{"compound": "NaLiNb2Br12", "space_group": "Pc, #7", "system": "atomically thin sheet, 1-layer slab", "method": "PBE+D3(BJ)", "electron affinity [eV]": 5.20}
{"compound": "2H β-gallium selenide", "system": "atomically thin sheet, 1-layer slab", "method": "rev-vdW-DF2", "computed band gap [eV]": 1.95, "expt.": "GaSe (P63/mmc): band gap 3.5 eV (film, doped, 1 layer, 77 K, scanning tunnelling spectroscopy)"}
{"compound": "TiSnSe4", "space_group": "P21/m, #11", "system": "atomically thin sheet, 1-layer slab", "method": "PBE+D3(BJ)", "mean distance to the closest neighbouring atom [angstrom]": 2.588, "z_max − z_min of the atomic positions [angstrom]": 3.266, "lattice parameter along the a axis [angstrom]": 3.683, "lattice constant b [angstrom]": 12.84}
{"compound": "ordered GeS0.4Te0.6", "space_group": "Cm, #8", "system": "neutral V_S defect (site 1 of 2), 30 atoms per supercell, pure elements as reference", "method": "RPBE", "remark": "doubtful: it includes the strain energy of another functional's geometry", "defect formation energy [eV]": 1.53}
{"compound": "InGaAlP3", "space_group": "P3m1, #156", "method": "WC", "computed band gap [eV]": 1.10}
{"compound": "chromium monoboride", "space_group": "Cmcm, #63", "method": "r²SCAN", "average DOS within approximately ±0.2 eV of the Fermi level [states/eV per atom]": 0.596, "Fermi velocity averaged over the Fermi surface [10⁵ m/s]": 3.649}
{"compound": "Ta2VN3", "space_group": "P3, #143", "system": "neutral Vac_V defect (3-fold site), periodic cell with 36 atoms", "method": "r²SCAN", "average DOS within approximately ±0.4 eV of the Fermi level [states/eV per atom]": 0.240}
{"compound": "PtNiGeSi", "space_group": "Pmn21, #31", "system": "(100) facet, t_film = 8.7 Å", "method": "GGA-PBE", "remark": "doubtful: it includes the strain energy of another functional's geometry", "E_surf [J m⁻²]": 1.39}
{"compound": "SnGe2O6", "space_group": "C2, #5", "system": "neutral Ge_i defect, periodic cell with 36 atoms", "method": "r²SCAN", "maximum host-atom displacement [angstrom]": 1.542}
{"compound": "In8Ga4PNSb10", "space_group": "P3m1, #156", "method": "PET-OMat-S (machine-learned potential)", "remark": "doubtful: the cell and its end members may not have kept one structure", "mixing energy relative to In4Ga2PSb5 and In4Ga2NSb5 in the P3m1 structure [meV/atom]": 1.099}
{"compound": "TiVC2", "space_group": "R-3m, #166", "method": "GGA-PBE", "enthalpy of formation [eV/atom]": -0.71}
{"compound": "ZrTiSe2Te2", "space_group": "Pm, #6", "system": "atomically thin sheet, 1-layer slab", "method": "PBE+D3(BJ)", "mean distance to the closest neighbouring atom [angstrom]": 2.654, "z_max − z_min of the atomic positions [angstrom]": 3.416, "lattice parameter along the a axis [angstrom]": 3.698, "lattice constant b [angstrom]": 6.448}
{"compound": "zirconium dioxide", "space_group": "P42/nmc, #137", "method": "r²SCAN", "computed band gap [eV]": 4.60, "expt.": "band gap 5.8 eV (tetragonal)"}
{"compound": "TaWS3Te", "space_group": "P3m1, #156", "system": "Cr_W defect, sublattice concentration 1/4", "method": "GGA-PBE", "remark": "doubtful: it includes the strain energy of another functional's geometry", "energy of substitution [eV]": 0.41}
{"compound": "TaWC2", "space_group": "P4/mmm, #123", "method": "r²SCAN", "remark": "doubtful: the cell and its end members may not have kept one structure", "mixing energy relative to TaC and WC in the Fm-3m structure [meV/atom]": -4.335}
{"compound": "Hf2TiC3", "space_group": "P2/m, #10", "system": "substitutional vanadium on the titanium site, sublattice concentration 1/4", "method": "PW91", "remark": "doubtful: it includes the strain energy of another functional's geometry", "energy of substitution [eV]": 1.25}
{"compound": "ordered Ta0.5Nb0.5N", "space_group": "Imm2, #44", "system": "(100) facet, t_film = 4.3 Å", "method": "GGA-PBEsol", "E_surf [J m⁻²]": 3.80}
{"compound": "GeSnPCl", "space_group": "R3m, #160", "system": "(11-20) facet, t_film = 5.9 Å", "method": "GGA-PBE", "IP [eV]": 4.77}
{"compound": "ordered InSe0.5S0.5", "space_group": "P-6m2, #187", "system": "biaxially strained by +0.8% in the (0001) plane", "method": "PBE+D3(BJ)", "lattice parameter along the a axis [angstrom]": 3.976, "unit cell dimension c [angstrom]": 16.33}
{"compound": "KNiS2", "space_group": "C2/c, #15", "method": "r²SCAN", "average DOS within approximately ±0.2 eV of the Fermi level [states/eV per atom]": 0.516}
{"compound": "Si2CGe", "space_group": "P3m1, #156", "system": "(11-20) facet, t_film = 8.5 Å", "method": "PET-OMat-S (machine-learned potential)", "E_surf [J m⁻²]": 0.28}
{"compound": "tungstenite (tungsten disulfide)", "space_group": "P63/mmc, #194", "system": "neutral V_S defect, +2% biaxial strain in the (0001) plane, 24-atom supercell", "method": "HSE", "computed width of the largest electronic gap close to E_F [eV]": 0.748, "computed highest occupied to lowest unoccupied eigenvalue gap [eV]": 0.748, "expt.": "undoped WS2 (2H, P63/mmc): band gap 1.35 eV (bulk)"}
{"compound": "ordered Cd0.5Zn0.5Te", "space_group": "I-42d, #122", "system": "(110) facet, t_film = 6.7 Å", "method": "GGA-PBE", "E_surf [J m⁻²]": 0.27}
{"compound": "Ba2ReGeO6", "space_group": "P-3m1, #164", "method": "GGA-PBEsol", "remark": "doubtful", "mean distance to the closest neighbouring atom [angstrom]": 2.128}